- ZrTaSe4 (P2/m): r2SCAN+rVV10 volume 24 Å³ per atom
- SrPtAl (P4/nmm): r2SCAN+rVV10 volume 23 Å³ per atom
- TlBi2O2Cl5 (C2221): HSE06+D3 volume 22 Å³ per atom
- Re5Si3 (I4/mcm): r²SCAN volume 14 Å³ per atom
- TiTeS (P3m1): r2SCAN+rVV10 volume 24 Å³ per atom
- SrBiO2I (Cmcm): r²SCAN volume 23 Å³ per atom; vs experiment: volume 22.80 Å³/atom (diffraction)
- CsAlF4 (P-62m): r²SCAN volume 16 Å³ per atom; vs experiment: volume 16.12 Å³/atom (diffraction)
- KBaI3 (R-3): r2SCAN+rVV10 volume 51 Å³ per atom
- CeZr3 (Pm-3m): PBE volume 24 Å³ per atom
- RbCu2Si (P63/mmc): r²SCAN volume 23 Å³ per atom
- SnS2 (R-3m): HSE06+D3 volume 22 Å³ per atom
- Ba2PtAg (Pmn21): r²SCAN volume 32 Å³ per atom